Calculated properties

We ran GW (G0W0 from PBEsol) on alpha-aluminium oxide (R-3c) and found that its computed band gap is 8.84 eV. Measurements on it find an optical gap of 8.8 eV (corundum (alpha), 300 K, optical spectroscopy).